We ran HSE06 hybrid DFT on the (11-20) surface of CoPd (P-6m2) (5.3 Å film) and found that its maximum spin magnetic moment on a single atom is 2.522 μB.
We ran MS-PBEl on BaRuO4F (C2/m) and found that its maximum spin magnetic moment on a single atom is 0.526 μB.
When a neutral Nb vacancy defect (site 2 of 2) in Nb2WVS8 (No. 25) (supercell size: 24 atoms) is calculated with HSE06+D3(BJ), the maximum spin magnetic moment on a single atom is 0.990 μB.
We ran DFT-LDA on Mn2SCl2 (C2/m) and found that its maximum spin magnetic moment on a single atom is 4.395 μB.
When a neutral Bi vacancy (8-fold site) in Ba4Bi2O (P21/m) (28-atom cell) is calculated with PBEsol0 (remark: doubtful: the result may have an error that comes from the set-up or the analysis), the maximum spin magnetic moment on a single atom is 0.022 μB.
When a (101) film of EuAgSeF (ca. 11 Å thick, outermost selenium exchanged for tellurium) is calculated with HSE06 hybrid DFT, the maximum spin magnetic moment on a single atom is 6.866 μB.
When MnTe2 (No. 205) is calculated with HSE06 hybrid DFT, the maximum spin magnetic moment on a single atom is 1.227 μB. In the lab, it shows an ordered moment of 4.28 μB (for Mn, at 4 K).
When the (111) surface of Cs2UBr6 (No. 225) (19.1 Å thick film) is calculated with PBEsol+SOC (remark: doubtful: differences from other cells or methods may come from unequal k-meshes, smearings or other settings), the maximum spin magnetic moment on a single atom is 1.644 μB and the highest atom-resolved orbital moment m_L in absolute value is 3.128 μB.
We ran BEEF-vdW on MnGa2O4 (Fd-3m) (remark: not the ground state) and found that its maximum spin magnetic moment on a single atom is 4.435 μB. Experiment gives MnGa2O4 (Fd-3m) an ordered moment of 3.6 μB (cubic, for Mn, 4.2 K).
We ran r2SCAN meta-GGA on AgCrTiS4 (I212121) and found that its maximum spin magnetic moment on a single atom is 2.891 μB.
When Rb3CrF6 (No. 225) is calculated with DD-RSH-CAM, the maximum spin magnetic moment on a single atom is 2.650 μB.
When a sheet of Mg2MnI6 is calculated with optPBE-vdW, the maximum spin magnetic moment on a single atom is 4.350 μB.